DFT results

evGW@r2SCAN gives orthorhombic seleninyl fluoride (No. 29) (pressurized to 8 GPa) a theoretical bandgap of 6.39 eV.
r2SCAN+D4 predicts that monoclinic Bi₂Te₂S (No. 12) has a theoretical bandgap of 0.60 eV. When Bi2Te2S (R-3m) is measured, the band gap is 0.22 eV (polycrystal, from the Seebeck coefficient against temperature).
r²SCAN gives monoclinic AuAlS₂ (No. 13) (under uniaxial strain of +0.75% in the [001] direction) a theoretical bandgap of 0.99 eV.
evGW0@r2SCAN gives hexagonal CsZnP (No. 194) a theoretical bandgap of 1.18 eV.
HSE06 gives MgInNO (Pmc21) a theoretical bandgap of 1.75 eV.
AM05 predicts that hexagonal Ti₂ZnN (No. 194) (under biaxial strain of +1% in the (0001) plane) has a theoretical bandgap of 0.00 eV.
HSE06+D3 predicts that trigonal InSiTe₃ (No. 162) (under biaxial strain of +2.4% in the (0001) plane, other dimensions fixed) has a theoretical bandgap of 1.04 eV.
r2SCAN0 predicts that orthorhombic Tl₂PdF₃Br (No. 38) has a theoretical bandgap of 3.81 eV.
LDA gives hexagonal InFeO₃ (No. 194) (remark: not the ground state) a theoretical bandgap of 0.00 eV.
HSE12s predicts that trigonal ZrHf₂S₂Se₄ (No. 156) has a theoretical bandgap of 1.06 eV.
LAK predicts that rhombohedral InAl₂BAs₄ (No. 160) has a theoretical bandgap of 0.00 eV.
PBEsol predicts that rhombohedral SrLi₄P₂ (No. 166) has a theoretical bandgap of 0.89 eV.
HSE06 gives orthorhombic MnReGa₂Si₂ (No. 74) a theoretical bandgap of 1.69 eV.
PBEsol gives FeCo4 (R-3m) (on the lattice of IrCo4) a theoretical bandgap of 0.00 eV.
PBEsol0 predicts that trigonal SnHgS₂ (No. 164) has a theoretical bandgap of 1.29 eV.
r2SCAN-L gives SrGeSe2 (Cm) a theoretical bandgap of 1.42 eV.